Task: estimate the DFT (PBEsol) result for BaFe2P2I2 (Immm) (uniaxial [100] strain of +0.5%).
Answer: maximum first-shell bond length around phosphorus 2.091 Å and average strain perpendicular to the loading direction -0.216 %

Task: estimate the PBE+D3(BJ) result for WPF (P-6m2) (at 1 GPa).
Answer: volumetric strain -1.692 %

Q: What does DFT (LDA) give for NaCl-type CaTe?
A: The ε∞ (isotropic average) is 7.108, the direction-averaged n(0) is 2.666 and the ne − no is 0.000.

Measurements on CdCO3 (R-3c) find a volume of 11.39 Å³/atom (diffraction).
Task: estimate the revPBE result for otavite (CdCO3) (R-3c).
Answer: cell volume per atom 12.4 Å³ per atom

Task: estimate the DFT (PBEsol) result for ordered WGe0.5Si1.5 (Cmmm).
Answer: cell volume per atom 13.7 Å³ per atom

Q: What does DFT (LDA) give for La2SSe2 (P-6m2)?
A: The lowest zone-center optical phonon frequency (negative if imaginary) is -82.19 1/cm.

Task: estimate the DFT (PBE) result for Ba2ZrTiO6 (P4/mmm) (+1% biaxial strain in the (110) plane).
Answer: strain along the (110) plane normal -0.608 %

Q: What does RPBE give for Au4Cd (R-3m)?
A: The density of states within about 0.2 eV of the Fermi energy is 0.296 states/eV per atom.

Experimentally, unstrained SrSe (Fm-3m) has a refractive index of 2.22 (at 589 nm). Experimentally, unstrained SrSe (rock-salt, Fm-3m) has an electronic permittivity of 4.8.
Q: What does DFT (LDA) give for NaCl-type SrSe ((001) biaxial strain, ε = +3%)?
A: The lowest zone-center optical phonon frequency (negative if imaginary) is 113.4 1/cm, the ε∞ (isotropic average) is 5.425, the direction-averaged n(0) is 2.329 and the ne − no is 0.018.

Q: What does SevenNet-l3i5 (machine-learned potential) give for Hg5SSe2Te2 (R3m)?
A: The cell volume per atom is 32.5 Å³ per atom.

Task: estimate the PET-OMAD-S (machine-learned potential) result for Pt3Cd3In2 (Pmm2).
Answer: lowest zone-center optical phonon frequency (negative if imaginary) 43.70 1/cm

Q: What does DFT (PBEsol) give for CrTiCN (Cm)?
A: The density of states within about 0.4 eV of the Fermi energy is 0.400 states/eV per atom and the largest on-site spin moment is 1.721 μB.

Q: What does DFT (PBEsol) give for TiMo3 (Cmmm) (remark: without LO-TO splitting)?
A: The ω_max(Γ) is 260 1/cm.

In experiments on unstrained CdTe (F-43m), the volume is 34.01 Å³/atom (diffraction).
Task: estimate the bond-order (force field) result for zinc-blende CdTe (F-43m) (+1.2% uniaxial strain along [110]).
Answer: cell volume per atom 34.2 Å³ per atom

Q: What does DFT (PBE) give for EuGeN2 (P3m1)?
A: The net spin moment is 1.67 Bohr magnetons per atom.

Q: What does optB88-vdW give for SbPO5 (C2/c) (+3.6% [010]/[100] shear strain)?
A: The effective mass of electrons is 0.65 mₑ.

Q: What does PET-OMat-S (machine-learned potential) give for NaNiFeAs2 (I-4m2)?
A: The formation energy per atom is -0.31 eV per atom.

Task: estimate the DFT (r2SCAN) result for MnFeSi (P6_3/mmc).
Answer: density of states within about 0.2 eV of the Fermi energy 0.933 states/eV per atom, electron spin polarization in an energy window around EF -48.31 % and largest on-site spin moment 2.654 μB

Task: estimate the RPBE+U result for LiInCo4Se8 (F-43m).
Answer: cell volume per atom 20.7 Å³ per atom

Q: What does PET-OMat-S (machine-learned potential) give for FeSb3 skutterudite (remark: without LO-TO splitting)?
A: The ω_max(Γ) is 251 1/cm.

When NaVO3 (C2/c) is measured, a = 10.543, b = 9.458, c = 5.876 Å (powder XRD, on the paper's own axes). When unstrained NaVO3 (α, monoclinic, C2/c) is measured, the density is 2.91 g/cm³ (single crystal, calculated from measured cell, X-ray density).
Task: estimate the DFT (PBEsol) result for alpha-NaVO3 (C2/c) (-0.5% biaxial strain in the (100) plane).
Answer: a-axis lattice constant 10.69 Å, unit cell dimension b 9.495 Å, cell parameter along the c axis 5.869 Å, ρ 2.888 g/cm3, nearest-neighbor distance averaged over all atoms 1.815 Å and shortest O–neighbor distance in the first coordination shell 1.642 Å

Q: What does DFT (r2SCAN) give for TiSi2O6 (C2) ((100) biaxial strain, ε = +1%)?
A: The hole conductivity effective mass (directional harmonic mean) is 2.677 mₑ.

Task: estimate the DFT (PBE) result for TiVC2 (R-3m) (-2% biaxial strain in the (11-20) plane).
Answer: density of states within about 0.2 eV of the Fermi energy 0.402 states/eV per atom, average band velocity magnitude at EF 4.150 10⁵ m/s and half-trace of the in-plane stress tensor (compression negative) -13.09 GPa

Q: What does HSE06@PBE give for ZrOSe (F-43m) (cell parameters taken from ZrOS)?
A: The theoretical Eg is 2.34 eV.

Q: What does DFT (LDA) give for NiCu (Cmmm) (remark: doubtful: it includes the strain energy of another functional's geometry)?
A: The ΔE relative to the CuPt-type structure is 57.25 meV atom⁻¹.

Task: estimate the AM05 result for thortveitite-type Sc2Si2O7.
Answer: theoretical Eg 4.33 eV

Task: estimate the DFT (PBEsol) result for Ga2Al2GeO8 (C2/m).
Answer: shortest Ga–neighbor distance in the first coordination shell 1.818 Å and maximum first-shell bond length around gallium 1.878 Å

Q: What does DFT (PBEsol) give for MgPbSSe (P3m1)?
A: The cell volume per atom is 30.0 Å³ per atom.

Task: estimate the DFT (PBEsol) result for CdPbBi2 (P-4m2).
Answer: cell volume per atom 29.2 Å³ per atom

Task: estimate the DFT (PBE) result for YNbPtZn (Pm).
Answer: ρ 9.395 g/cm3, nearest-neighbor distance averaged over all atoms 2.699 Å, a-axis lattice constant 3.413 Å, unit cell dimension b 4.457 Å, cell parameter along the c axis 5.247 Å and lattice parameter β (conventional cell) 101.6 °

Task: estimate the DFT (PBE) result for Pb2ScTaO6 (Amm2).
Answer: ρ 8.586 g/cm3, nearest-neighbor distance averaged over all atoms 2.057 Å, a-axis lattice constant 8.183 Å, unit cell dimension b 5.849 Å, cell parameter along the c axis 5.950 Å and mean distance d_avg of the 12 nearest atoms from the Pb site 2.940 Å

Q: What does GFN1-xTB (tight binding) give for In2GaBN4 (Cm)?
A: The cell volume per atom is 12.9 Å³ per atom.